formula & symmetry & case & observed & theory & remark & highest-frequency Γ mode without LO–TO splitting [cm⁻¹] \\
\hline
SnO$_2$ & P6$_2$22 & - & SnO2 (rutile, P42/mnm): highest zone-centre phonon = 779.2 cm⁻¹ (powder, Raman) & DFT (PBEsol) & without LO-TO splitting & 880 \\
ordered InTe$_{0.5}$Se$_{0.25}$S$_{0.25}$ & P3m1 & - & - & r²SCAN+D3(BJ) & without LO-TO splitting & 237 \\
hcp Cu & - & - & - & DFT (PBE) & without LO-TO splitting & 240 \\
ordered Hf$_{0.5}$Zr$_{0.5}$O$_2$ & P$\bar{4}$m2 & +2.25% shear strain between [001] and [110] & - & DFT (PBEsol) & without LO-TO splitting & 656 \\
romarchite (SnO) & - & -1.5% biaxial strain in the (001) plane & - & PBE+D3 & without LO-TO splitting & 499 \\
ScTaO$_4$ & Cmmm & - & - & MACE-MPA-0 (machine-learned potential) & without LO-TO splitting & 774 \\
PtCoGeSi & Pmc2$_1$ & - & - & SevenNet-0 (machine-learned potential) & without LO-TO splitting & 359 \\
Ge2ZrTiO6 & Pmm2 & - & - & MACE-MPA-0 (machine-learned potential) & without LO-TO splitting & 815 \\
BaClI & F$\bar{4}$3m & - & - & DFT (PBEsol) & without LO-TO splitting & 109 \\
CuInSe$_2$ & P$\bar{4}$m2 & -2% biaxial strain in the (001) plane & unstrained CuInSe2 (I-42d): highest zone-centre phonon = 212 cm⁻¹ (unpolarised far-infrared reflectivity) & r2SCAN meta-GGA & without LO-TO splitting & 217 \\
PtSc$_2$SnO$_6$ & P$\bar{6}$m2 & - & - & MACE-MPA-0 (machine-learned potential) & without LO-TO splitting & 567 \\
NaCl-type LiH & - & +3% uniaxial strain along [110], other dimensions held & unstrained LiH (Fm-3m): highest zone-centre phonon = 592.4 cm⁻¹ & DFT-LDA & without LO-TO splitting & 691 \\
cubic Li$_3$Bi & - & - & - & DFT (PBE) & without LO-TO splitting & 318 \\
B20 CoSi & P2$_1$3 & +1.5% biaxial strain in the (111) plane & unstrained CoSi (P213): highest zone-centre phonon = 420 cm⁻¹ (single crystal, infrared reflectivity) & PET-MAD-S 1.6 (machine-learned potential) & without LO-TO splitting & 432 \\
LaB$_2$ & P6/mmm & +3% biaxial strain in the (11-20) plane, other dimensions held & - & DFT (PBE) & without LO-TO splitting & 559 \\
LiBr & P63/mmc & -1% biaxial strain in the (10-10) plane & LiBr (Fm-3m): highest zone-centre phonon = 171 cm⁻¹ (film, 295 K, far-infrared transmission minimum) & DFT (PBE) & without LO-TO splitting & 388 \\
HfCo$_6$Ge$_3$Si$_3$ & P$\bar{6}$m2 & - & - & MACE-MPA-0 (machine-learned potential) & without LO-TO splitting & 405 \\
Al$_3$PAs$_2$ & P3m1 & - & - & WC & without LO-TO splitting & 426 \\
CsCl-type PtAl & - & - & - & PET-OMAD-S (machine-learned potential) & without LO-TO splitting & 225 \\
Sn$_2$CGe & P$\bar{4}$m2 & - & - & optB88-vdW & without LO-TO splitting & 434 \\
Zr$_3$C$_2$N & P$\bar{3}$1m & - & - & PET-OMat-S (machine-learned potential) & without LO-TO splitting & 663 \\
GeInSbS$_4$ & I$\bar{4}$m2 & - & - & SevenNet-l3i5 (machine-learned potential) & without LO-TO splitting & 259 \\
PbZrBr6 & P312 & - & - & rev-vdW-DF2 & without LO-TO splitting & 209 \\
ThAu$_2$Al$_2$ & P4/nmm & +0.75% biaxial strain in the (110) plane & - & DFT (PBEsol) & without LO-TO splitting & 342 \\